| compound | space group | theory | volume [Å³/atom] | measured |
|---|---|---|---|---|
| orthorhombic Mn3B4 | Immm, No. 71 | SevenNet-l3i5 (machine-learned potential) | 8.0 | volume 8.24 Å³/atom (diffraction) |